{"formula": "Ga4GeSb2Se", "sg": "I-42m, No. 121", "xc": "GGA-PBEsol", "modulus of rigidity (Hill average) [GPa]": 30.57, "modulus of elasticity (Hill average) [GPa]": 76.97, "elastic constant C11 [GPa]": 81.42, "elastic constant C12 [GPa]": 39.92, "elastic constant C13 [GPa]": 38.55, "elastic constant C33 [GPa]": 82.36}
{"formula": "Cd-Ga-Sn compound Cd2Ga2Sn3", "sg": "C2/c, No. 15", "case": "P-1-ordered, unlike-pair fraction 75%", "xc": "PET-OMAD-S (machine-learned potential)", "remark": "doubtful", "relative energy taking the P-1 atomic ordering with 50% unlike-species pairs as zero [meV per atom]": -3.725}
{"formula": "tin zirconium oxide (SnZrO3)", "sg": "Amm2, No. 38", "case": "+0.5% isotropic strain within the (010) plane", "xc": "PET-OMat-S (machine-learned potential)", "average volume per atom [Å3/atom]": 15.0}
{"formula": "lead magnesium selenide (PbMgSe2)", "sg": "C2/m, No. 12", "xc": "M06-2X", "calculated band gap [eV]": 3.52}
{"formula": "davemaoite (CaSiO3)", "sg": "Pm-3m, No. 221", "case": "uniaxial [001] strain of -3%", "xc": "HSE", "average volume per atom [Å3/atom]": 9.0, "measured": "unstrained CaSiO3 (P-1): volume 13.23 Å³/atom (diffraction)"}
{"formula": "gold indium antimonide (Au4In3Sb)", "sg": "Cmmm, No. 65", "xc": "PET-OMat-S (machine-learned potential)", "min. optical phonon freq. at Γ (imag. as negative) [1/cm]": 27.82}
{"formula": "Ti2Ru7", "sg": "Fmmm", "xc": "OFR2", "density of states within about 0.2 eV of the Fermi energy [states/eV per atom]": 1.268}
{"formula": "ordered CuTe0.5S0.5", "sg": "Cmc21, No. 36", "xc": "HSE", "calculated band gap [eV]": 0.00}